Simulation summary

crystal & symmetry & case & method & remark & result & expt. \\
\hline
tetragonal Sn$_2$GePb & P$\bar{4}$m2, #115 & - & vdW-DF2 & - & volume per atom 39.7 Å3/atom & - \\
cubic Co$_4$GdP$_{12}$ & Im$\bar{3}$, #204 & - & PBE+U & - & formation energy from the elements -0.55 eV atom⁻¹ & - \\
HfSnS4 & P2/m & -1.5% biaxial strain in the (100) plane & hybrid DFT (HSE06) & - & theoretical minimum vertical band gap 1.636 eV & - \\
trigonal MgGeN$_2$ & P3m1, #156 & - & DFT (PBE) & - & bulk modulus B 128 GPa & - \\
gamma-CuBr & F$\bar{4}$3m, #216 & - & SevenNet-0 (machine-learned potential) & - & volume per atom 23.1 Å3/atom & volume 23.09 Å³/atom (diffraction) \\
full-Heusler Pd$_2$MnGe & - & +1.5% biaxial strain parallel to (001) & WC & - & electronic density of states near the Fermi level (within about 0.2 eV) 0.519 states/eV per atom; ⟨v$_F$⟩ 5.388 10⁵ m/s; spin polarisation near the Fermi level -11.81 %; maximum site-projected spin moment 3.781 μB & - \\
MgSnO2 & P4mm & - & DFT (LDA) & - & theoretical band-gap energy 1.34 eV & - \\
WMoP2As2 & Cm & +1% uniaxial strain along [001] & vdW-DF-cx & - & volume per atom 16.1 Å3/atom & - \\
cubic BiFeV & F$\bar{4}$3m, #216 & - & AM05 & - & bulk modulus B 157 GPa & - \\
orthorhombic Bi$_2$Mg & Cmcm, #63 & - & DFT (LDA) & doubtful & electronic density of states near the Fermi level (within about 0.2 eV) 0.517 states/eV per atom & - \\
tetragonal BiOCl & - & - & r2SCAN+rVV10 & - & theoretical band-gap energy 2.97 eV & band gap 3.46 eV (experimental value quoted from Springer Materials) \\
tetragonal TaScO$_4$ & P$\bar{4}$m2, #115 & lattice parameters set to VTaO$_4$ values & MS2 & - & theoretical minimum vertical band gap 3.175 eV & - \\
LaYSc2O6 & Cm & +0.75% uniaxial strain along [100] & DFT (r2SCAN) & - & volume per atom 13.4 Å3/atom & - \\
tetragonal BiCuK$_2$F$_6$ & P4/mmm, #123 & - & DFT (PBE) & - & volume per atom 19.3 Å3/atom & - \\
orthorhombic Ta$_2$V$_2$BaO$_9$ & Cmc2$_1$, #36 & - & PBE+U & - & volume per atom 14.1 Å3/atom & - \\
KCl & - & - & DFT (PBE) & - & theoretical band-gap energy 5.27 eV & band gap 8.4 eV (direct) \\
Hf3ZrMo8 & R3m & - & DFT (PBEsol) & - & formation energy from the elements -0.15 eV atom⁻¹ & - \\
rhombohedral MnCr$_3$Si$_4$ & R3, #146 & - & DFT (LDA) & doubtful & total magnetic moment per atom 0.10 μ_B/atom & - \\
trigonal SnSi$_2$Ge$_3$ & P3m1, #156 & - & DFT (LDA) & - & electronic density of states near the Fermi level (within about 0.2 eV) 0.061 states/eV per atom & - \\
monoclinic Zn$_3$CuO$_4$ & C2/m, #12 & - & SevenNet-l3i5 (machine-learned potential) & without LO-TO splitting & highest Γ-point phonon frequency 506 cm^-1 & - \\
rhombohedral AlSc$_2$LaO$_6$ & R32, #155 & - & DFT (PBE) & - & effective mass of electrons 0.60 mₑ & - \\
hexagonal WZrHfC & P$\bar{6}$m2, #187 & uniaxial strain ∥ [0001]: -1% & DFT (r2SCAN) & - & theoretical band-gap energy 0.00 eV & - \\
monoclinic MoVH & Cm, #8 & - & DFT (PBEsol) & - & volume per atom 10.3 Å3/atom & - \\
rhombohedral Tl$_3$SbS$_3$ & R3m, #160 & - & DFT (r2SCAN) & - & effective mass of electrons 0.39 mₑ & electron mass 0.12 m_e (10 K, from exciton line shapes in wavelength-modulated reflection) \\
cubic Al$_3$Co & Pm$\bar{3}$m, #221 & uniaxial strain ∥ [111]: -1.5% & DFT (PBE) & - & electronic density of states near the Fermi level (within about 0.2 eV) 0.367 states/eV per atom; E$_{strain}$ 1.841 meV/atom; uniaxial normal stress (compression negative) -2.923 GPa & - \\
Hg2Zn5S6Te & R3m & - & SevenNet-l3i5 (machine-learned potential) & - & lowest zone-center optical phonon frequency (negative if imaginary) 19.47 cm^-1 & - \\
CrOBr & - & free-standing 2D crystal, +1.5% in-plane biaxial strain & PBE+U & - & hole conductivity effective mass (directional harmonic mean) 0.888 mₑ; maximum site-projected spin moment 3.031 μB; E$_{strain}$ 4.830 meV/atom; avg. in-plane σ$_{2D}$ (tension > 0) 2.326 N/m & - \\
monoclinic ZnCdMg$_2$O$_4$ & Pm, #6 & -2% biaxial strain parallel to (001) & DFT (r2SCAN) & - & theoretical band-gap energy 1.71 eV & - \\
RuCuAl4 & I422 & +1% uniaxial strain along [110], other dimensions held & DFT (PBE) & - & average nearest-neighbor distance 2.576 Å; shortest Cu–neighbor distance in the first coordination shell 2.572 Å; largest Cu–ligand distance in the first coordination shell 2.586 Å & - \\
orthorhombic WNbO$_4$ & Cmmm, #65 & uniaxial strain ∥ [010]: +0.8% & DFT (PBEsol) & - & largest Nb–ligand distance in the first coordination shell 2.064 Å; mean transverse normal strain -0.147 % & - \\
monoclinic NbTaO$_5$ & Pm, #6 & -1% biaxial strain parallel to (010) & DFT (PBE) & - & volume per atom 13.8 Å3/atom & - \\
tetragonal Zn$_2$HgCdTe$_4$ & I$\bar{4}$, #82 & uniaxial strain ∥ [110]: +1.5% & DFT (PBEsol) & - & volume per atom 31.1 Å3/atom & - \\